RbAgF3 (I4/mcm): calculated and measured properties

Lattice constant a. Calculations give 6.147 Å with GGA-PBEsol, 6.291 Å with GGA-PBE and 6.171 Å with r²SCAN. Measurements give 6.339 Å (tetragonal distorted perovskite, 300 K, powder XRD) and 6.335 Å (powder, X-ray diffraction).

Lattice constant c. Calculations give 8.657 Å with GGA-PBEsol, 8.67 Å with r²SCAN and 8.8 Å with GGA-PBE. Experiment gives 8.44 Å (powder, X-ray diffraction).

Volume. Calculations give 16.29 Å³/atom with GGA-PBEsol, 17.4 Å³/atom with SevenNet-0 (machine-learned potential), 16.54 Å³/atom with r²SCAN and 17.41 Å³/atom with GGA-PBE. Experiment gives 16.94 Å³/atom (diffraction).